Simulation summary

Within GFN1-xTB (tight binding), Ti3S5 (C2/c) is found to have a density of states within about 0.4 eV of the Fermi energy of 2.339 states/eV per atom.
Within GGA-PBEsol, Ir8Ge (I4/mmm) is found to have a cell volume per atom of 14.1 Å^3/atom.
ScTaN2O (P4mm) (pressure: 10 GPa) was studied in HSE, where its calculated band-gap energy equals 2.11 eV.
Within MACE-MPA-0+D3(BJ) (machine-learned potential), Mg3Ga3Si2SbO14 (P321) (remark: without LO-TO splitting) is found to have a highest-frequency Γ mode without LO–TO splitting of 978 cm⁻¹.
Within rSCAN, ordered Ba1.5Sr0.5GeO3 (P-3m1) (+2% biaxial (10-10) strain at constant perpendicular cell length) is found to have a calculated band-gap energy of 2.49 eV.
Co2PtCu (Pmmm) was studied in EAM (force field), where its shear modulus (VRH average) equals 53.03 GPa, its VRH Young's modulus equals 144.6 GPa, its ν_H equals 0.363, its aggregate compressional wave velocity V_P equals 4.338 km s⁻¹, its aggregate shear-wave velocity V_S equals 2.011 km s⁻¹ and its θ_D from the mean sound velocity equals 295.2 K.
Within r²SCAN+D3(BJ), C6H16O14 (P-1) is found to have a hole effective mass (harmonic mean over directions) of 1.767 mₑ.
Within r²SCAN+D3(BJ), C3H3BrN2O3 (P21/m) (+1% biaxial (001) strain at constant perpendicular cell length) (remark: doubtful) is found to have a hole effective mass (harmonic mean over directions) of 2.916 mₑ.
Within r²SCAN+D3(BJ), GeP2O6F2 (P-3) (in the TiP2O6F2 lattice) is found to have a mean nearest-neighbor separation of 1.552 Å and an average distance from the Ge site to its 6 nearest neighbors of 1.877 Å.
InAl2P2Sb (Cm) was studied in r²SCAN, where its lattice parameter a equals 13.60 Å, its cell parameter along the b axis equals 4.129 Å, its c-axis length equals 5.852 Å, its mass density equals 3.929 g/cm^3, its mean nearest-neighbor separation equals 2.447 Å and its β angle of the conventional unit cell equals 115.0 °.
Co2FeB2 (P4/mbm) was studied in GGA-PBEsol, where its mass density equals 7.921 g/cm^3, its mean nearest-neighbor separation equals 2.008 Å, its lattice parameter a equals 5.275 Å, its c-axis length equals 2.943 Å and its average distance from the Co site to its 6 nearest neighbors equals 2.139 Å.
Within GGA-PBEsol, CdZnSnO4 (P2/m) is found to have a calculated band-gap energy of 0.71 eV.
MgCu2SiTe3S (Pc) was studied in r²SCAN, where its enthalpy of formation equals -0.44 eV atom⁻¹.
Ta3W4 (I4/mmm) was studied in HSE, where its cell volume per atom equals 16.6 Å^3/atom.
ordered Ba0.5Sr0.5InP (P-3m1) was studied in r²SCAN, where its cell volume per atom equals 29.4 Å^3/atom.
When Na4TeO5 (P-1) is measured, the volume is 11.88 Å³/atom (diffraction). Within GGA-PBEsol, Na4TeO5 (I4) is found to have a cell volume per atom of 12.9 Å^3/atom.